Calculated properties

r²SCAN+rVV10 predicts that Ga2Se2S [Imm2, no. 44] (calculated at 300 K) has a wavenumber below which modes carry 50% of the heat in a polycrystal with 100 nm grains of 63 cm-1 and a wavenumber below which modes carry 90% of the heat in a polycrystal with 100 nm grains of 112 cm-1.
r²SCAN with spin–orbit coupling predicts that negative charge carriers (e⁻) in (pentafluorophenyl)silver(I) (AgC6F5) [Cmcm, no. 63] has a Seebeck coefficient S at T = 600 K and doping concentration 1e+18 cm⁻³ of -757 μV K⁻¹, a Seebeck coefficient S at T = 600 K and doping concentration 1e+19 cm⁻³ of -558 μV K⁻¹, a Seebeck coefficient S at T = 600 K and doping concentration 1e+20 cm⁻³ of -360 μV K⁻¹ and a Seebeck coefficient S at T = 600 K and doping concentration 1e+21 cm⁻³ of -160 μV K⁻¹.
r²SCAN+rVV10 gives the silver cadmium gallium selenide AgCd2GaSe4 [I-42m, no. 121] a ΔE_hull of 2 meV/atom, an energy of cohesion of 3.08 eV atom⁻¹ and a volumetric mass density of 5.65 g/cm^3. Experiment gives AgCd2GaSe4 (orthorhombic wurtzite superstructure) a density of 5.763 g/cm³ (calculated from lattice parameters).
r²SCAN+rVV10 gives defect chalcopyrite CdGa2Te4 [I-4] a volume of 32 A^3/atom. Experimentally, it has a volume of 31.32 Å³/atom (diffraction).
r²SCAN with spin–orbit coupling gives electrons in 2H-AgGaO2 [P63/mmc] (remark: The undoped crystal's own electrons and holes change the coefficient by 10 μV/K or more up to 10¹⁸ per cm³ at 900 K, and the second set's often at heavier doping and lower temperature too. Those values hang on the gap, and on giving electrons and holes the same relaxation time. r2SCAN usually makes a gap too narrow. HSE06 gives these bands a gap of 2.05 eV) a Seebeck coefficient S at T = 900 K and doping concentration 1e+18 cm⁻³ of -496 μV K⁻¹, a Seebeck coefficient S at T = 900 K and doping concentration 1e+19 cm⁻³ of -316 μV K⁻¹ and a Seebeck coefficient S at T = 900 K and doping concentration 1e+20 cm⁻³ of -139 μV K⁻¹.
r2SCAN gives LaHfSbO6 [P312] a one-dimensional rms displacement of La atoms at 0 K of 0.035 Å, a one-dimensional rms displacement of Hf atoms at 0 K of 0.030 Å, a one-dimensional rms displacement of Sb atoms at 0 K of 0.030 Å and a one-dimensional rms displacement of O atoms at 0 K of 0.056 Å.
r²SCAN with spin–orbit coupling predicts that electrons in Ag2InGaTe4 [I-42m] (remark: The undoped crystal's own electrons and holes change the coefficient by 10 μV/K or more up to 10¹⁹ per cm³ at 600 K and up to 10¹⁹ at 900 K, and the second set's often at heavier doping and lower temperature too. Those values hang on the gap, and on giving electrons and holes the same relaxation time. r2SCAN usually makes a gap too narrow. HSE06 gives these bands a gap of 0.43 eV) has a largest ratio of power factor to scattering time at 300 K of 3.8 ×10¹⁰ W/(m K² s), a largest ratio of power factor to scattering time at 600 K of 13 ×10¹⁰ W/(m K² s) and a largest ratio of power factor to scattering time at 900 K of 25 ×10¹⁰ W/(m K² s).
r2SCAN predicts that O 1s core electrons in finnemanite (Pb5As3O9Cl) (reference: IrO2, in space group 136) has an EB referred to the valence-band maximum (VBM) of 528.53 eV, a XPS chemical shift of -1.47 eV, an initial-state core-level shift of -2.56 eV and a final-state relaxation component of ΔBE of 1.09 eV.
r2SCAN gives the barium yttrium indium selenide Ba2YInSe5 [Cmc2_1, no. 36] a refractive index for polarisation parallel to the a-axis of 2.520, a refractive index for polarisation parallel to the b-axis of 2.429 and a nc of 2.459.
r2SCAN gives Al3O3N [Pnma, no. 62] a ΔE_hull of 54 meV/atom, an energy of cohesion of 6.22 eV atom⁻¹ and a volumetric mass density of 3.74 g/cm^3. Experiment gives Al3O3N (cubic, Fd-3m) a density of 3.78 g/cm³ (calculated from lattice parameter).
r²SCAN+U gives the iron scandium tin oxide FeSc2SnO6 [P1, no. 1] (calculated at 300 K) a wavenumber below which modes carry 50% of the heat in a polycrystal with 100 nm grains of 91 cm-1 and a wavenumber below which modes carry 90% of the heat in a polycrystal with 100 nm grains of 229 cm-1.
r2SCAN gives rubidium monouranate (Rb2UO4) [I4/mmm, no. 139] a one-dimensional rms displacement of Rb atoms at 0 K of 0.050 Å, a one-dimensional rms displacement of U atoms at 0 K of 0.027 Å and a one-dimensional rms displacement of O atoms at 0 K of 0.067 Å.